When orthorhombic As39 B39 Ge1 Si1(021) (space group No. 25) is calculated with DFT (r2SCAN) (remark: may be polar), the γ_surf is 2.04 J/m^2.
When CaGdTiTaO7 (space group Imma) is calculated with hybrid DFT (HSE06), the calculated Eg is 4.64 eV.
We ran DFT (r2SCAN) on Ba2WO5 (space group Pca21) and found that its electronic part of the relative permittivity (εel) is 3.61, its lowest zone-centre optical mode frequency is 8 1/cm, its max. Gamma-point phonon frequency (incl. LO/TO splitting) is 926 1/cm and its average polar-mode frequency ⟨ω⟩ is 16 1/cm.
We ran DFT (r2SCAN) on half-Heusler HfPtGe(110) and found that its γ_surf is 2.16 J/m^2.
When monoclinic Al1 Ca2 O6 Sb1(112) (space group No. 14) is calculated with DFT (r2SCAN), the γ_surf is 1.57 J/m^2.
We ran Eliashberg theory (on r2SCAN's linear response, with PBEsol's spin-orbit correction) on rhombohedral Ge1 Li1 Te2 (space group No. 166) (spin-orbit: if heavy) and found that its superconducting transition temperature from isotropic Eliashberg theory is 0.6 K, its anisotropic Migdal–Eliashberg critical temperature Tc (r²SCAN, SOC-corrected where applicable) is 0.7 K, its electron-phonon coupling parameter λel-ph is 0.49, its r2SCAN logarithmically averaged phonon energy ħω_log, with the spin-orbit coupling correction if any is 9.4 meV, its γ (r2SCAN, with SOC correction if any) is 3.98 mJ/(mol K²) and its clean-limit London penetration depth (r2SCAN, with any spin-orbit correction) is 66 nm.
When cubic Au1 Pt1 Sr2(211) (space group No. 225) is calculated with r2SCAN+rVV10, the electron work function is 2.50 eV.
We ran HSEsol on Ruddlesden-Popper Ca3Ti2O7 and found that its calculated Eg is 4.07 eV. When Ca3Ti2O7 (Cmc21) is measured, the band gap is 3.94 eV (single crystal, 300 K, optical absorption).
When AgAlGeTe4 (space group I-4) is calculated with HSE06+D3, the net magnetic moment μ is 0.00 μB per atom.
We ran DFT (r2SCAN) on monoclinic N1 O2 Ti2 (space group No. 15) and found that its ΔR between polarizations at 555 nm is 17 points.
When cubic Co1 Fe1 Ga1 Ni1 (space group No. 216) is calculated with DFT (r2SCAN), the density ρ is 8.60 g cm⁻³, the formation energy ΔEcp relative to the most competing phases is 54 meV atom⁻¹, the cohesive energy (E_coh) is 4.48 eV/atom and the electronic DOS g(EF) is 0.45 per eV per atom.
When rhombohedral As1 B2 O6 Rb1 (space group No. 148) is calculated with DFT (r2SCAN), the net magnetic moment μ is 0.00 μB per atom.
We ran Boltzmann equation in the hybrid HSE06 on tetragonal Be4 Hg1 I10 (space group No. 82) and found that its off-diagonal share of the lattice thermal conductivity at 300 K in an HSE06 BTE calculation is 24.00 %, its κL,max/κL,min at 300 K (HSE06, BTE) is 1.48, its lattice thermal conductivity along the least conductive direction at 300 K (BTE, HSE06) is 0.16 W/(m K), its avg. phonon linewidth/frequency (300 K, BTE, HSE06) is 3.90 % and its HSE06 lattice thermal conductivity κ_lat at 300 K, averaged over x, y and z is 0.19 W/(m K).
We ran phonons alone in r2SCAN, at 300 K on Sc4NiB6 (space group Cmmm) (spin-orbit: if heavy) and found that its phonon contribution to the electrical resistivity at 300 K at the r2SCAN level, with any spin-orbit coupling (SOC) correction included is 14.80 micro-ohm cm and its electron λ_mfp (300 K, r2SCAN, any SOC correction applied) is 8.9 nm.
We ran hybrid DFT (HSE06) on cubic Cd1 Si1 Sr1 (space group No. 216) and found that its calculated Eg is 0.98 eV.
When YHF2 (space group Fm-3m) is calculated with DD-RSH-CAM with spin-orbit coupling, the calculated Eg^dir − Eg (DD-RSH-CAM) is 0.34 eV.
We ran hybrid DFT (HSE06) on trigonal As1 Ge5 Hg1 Sb1 Si2 (space group No. 156) and found that its calculated smallest valence-to-conduction band separation at the same k-point is 0.54 eV.
When rhombohedral Li2 Si1 (space group No. 166) is calculated with DFT (r2SCAN), the bulk modulus is 34 GPa.
We ran DFT (r2SCAN) on monoclinic As4 Fe1 Mn5 (space group No. 12) and found that its density ρ is 6.46 g cm⁻³, its formation energy ΔEcp relative to the most competing phases is 22 meV atom⁻¹, its cohesive energy (E_coh) is 3.60 eV/atom and its electronic DOS g(EF) is 0.39 per eV per atom.
When monoclinic Gd2 O7 Si2 (space group No. 14) is calculated with DFT (r2SCAN), the shear modulus of elasticity is 54 GPa and the E-modulus is 139 GPa.
When trigonal Se2 Sn3 Te1 (space group No. 156) is calculated with hybrid DFT (HSE06), the calculated smallest valence-to-conduction band separation at the same k-point is 0.18 eV.
We ran DFT (r2SCAN) on tetragonal Ge3 La1 Ni1 (space group No. 107) and found that its bulk modulus is 99 GPa.
When trigonal O1 Zr2 (space group No. 164) is calculated with linear response in r2SCAN, the electron-phonon coupling parameter λel-ph is 0.36.
When rhombohedral As2 S3 (space group No. 166) is calculated with hybrid DFT (HSE06), the calculated Eg is 1.28 eV. Experiment gives As2 S3 (amorphous) an optical gap of 2.39 eV (298 K, approximate).